Calculated properties

Formula  Space group  System  expt.  Functional  Remark  Result
intermetallic Co3Au3Sn2  #115  -  -  r2SCAN  doubtful  volume 16.5 Å³ per atom
monoclinic benzene (C6H6)  P21/c  at 4 GPa  -  DSH  -  theoretical band gap 6.21 eV
chromium indium carbide Cr2InC  #194  -  -  PET-OMat-S (machine-learned potential)  -  shear modulus (Hill average) 70.16 GPa; Young's modulus (Hill average) 174.2 GPa; elastic constant C11 195.7 GPa; elastic constant C12 51.02 GPa; elastic constant C13 78.05 GPa; elastic constant C33 208.5 GPa
O6S2Zr  #164  -  -  r²SCAN+D3(BJ)  -  volume 14.6 Å³ per atom
intermetallic MnCo7  #123  -  -  PBEsol  -  density 9.315 g/cm³; mean distance to the nearest neighbour 2.438 Å; lattice constant a 4.900 Å; lattice constant c 6.941 Å; mean distance from the Co site to its 12 nearest neighbours 2.451 Å
intermetallic MnAu2Al  #47  on the lattice of MnAu2Ga  -  PBEsol+DMFT  -  theoretical band gap 0.00 eV
C28H20F4N6  P21/m  at 1.5 GPa  C28H20F4N6 (P21/m): a = 6.585, b = 22.91, c = 8.31 Å (single crystal, 100 K, synchrotron single-crystal X-ray diffraction, on the paper's own axes)  rVV10  -  lattice constant a 6.340 Å; lattice constant b 22.84 Å; lattice constant c 7.985 Å; density 1.604 g/cm³; mean distance to the nearest neighbour 1.195 Å; change in volume -8.014 %
intermetallic V7Ni  #139  -  -  MEAM (force field)  -  bulk modulus 173 GPa
intermetallic Zr2VAl3  #166  spins alternating (0001) planes  -  r²SCAN+SOC  -  density of states within about 0.4 eV of the Fermi level 0.482 states/eV per atom; largest spin moment on one atom 2.100 μB; largest orbital moment on one atom, in size 0.040 μB
magnesium metatitanate  #63  -  MgTiO3 (geikielite, R-3): band gap 3.7 eV  DD-RSH-CAM  -  theoretical smallest direct gap 4.739 eV
CoNiAg6  Cmmm  -  -  EAM (force field)  -  volume 16.0 Å³ per atom
intermetallic Nb6Cr  #12  +3% biaxial strain in the (010) plane, other dimensions held  -  PET-MAD-S 1.6 (machine-learned potential)  -  energy relative to the unstrained cell 26.93 meV/atom; mean in-plane stress, positive in tension 8.290 GPa